DFT results

| Compound | Space group | Case | measured | Method | Remark | Result |
|---|---|---|---|---|---|---|
| Zr2CoAg | Amm2 | -1.5% biaxial strain in the (010) plane, other dimensions held | - | PBE | - | theoretical VBM–CBM gap 0.00 eV |
| InGaSe2 | P63mc, #186 | - | - | PET-MAD-S 1.6+D3(BJ) (machine-learned potential) | - | formation energy per atom -0.65 eV atom⁻¹ |
| β-InSe | P63/mmc | - | highest zone-centre phonon 227 cm⁻¹ (micro-Raman at room temperature) | PET-MAD-S 1.6+D3(BJ) (machine-learned potential) | without LO-TO splitting | highest Γ-point phonon frequency 234 1/cm |
| molybdenum(IV) selenide (MoSe2) | - | freestanding sheet, uniaxial Δa/a0 = +0.5%, with a the shortest lattice vector | - | PBE | - | E_vac − E_CBM 3.92 eV |
| WGeSi | I4mm | +1.5% biaxial strain in the (100) plane | - | vdW-DF2 | - | theoretical VBM–CBM gap 0.00 eV |
| GeSc2Se2Te2 | Imm2, #44 | - | - | PBE | - | V/N 27.0 A^3/atom |
| Ba3Mg2Hf3Sb10 | Amm2, #38 | - | - | PBE | - | theoretical VBM–CBM gap 0.00 eV |
| CuAlCr2Se6 | R3, #146 | - | - | PBE | - | net magnetic moment μ 0.47 μ_B/atom |
| La2CuSnO6 | R-3, #148 | - | - | SevenNet-l3i5 (machine-learned potential) | - | V/N 13.3 A^3/atom |
| Ta3VO10 | Pm, #6 | at 5 GPa | - | PBEsol | - | V/N 13.0 A^3/atom |
| InGaAlSb3 | P3m1 | - | - | PBEsol | - | lowest optical-branch frequency at the BZ center (negative for an imaginary mode) 32.73 1/cm |
| GaB3N2P2 | P3m1 | - | - | GFN1-xTB (tight binding) | - | V/N 10.7 A^3/atom |
| cubic strontium titanium trioxide | - | ε_[110] = -1%, uniaxial | unstrained SrTiO3 (Pm-3m): band gap 3.2 eV (bulk) | PBEsol | - | theoretical VBM–CBM gap 1.82 eV |
| LaScS3 | Pnma, #62 | -2.25% biaxial strain parallel to (010), zero out-of-plane strain | - | PET-MAD-S 1.6 (machine-learned potential) | - | strain energy per atom 13.45 meV atom⁻¹; average in-plane stress (tensile positive) -4.356 GPa |
| Sn3Se2O4 | C2, #5 | - | - | MACE-MPA-0 (machine-learned potential) | - | lowest optical-branch frequency at the BZ center (negative for an imaginary mode) -45.16 1/cm |
| Mg2CdZnO4 | C2/m, #12 | - | - | PBEsol | - | formation energy per atom -1.92 eV atom⁻¹ |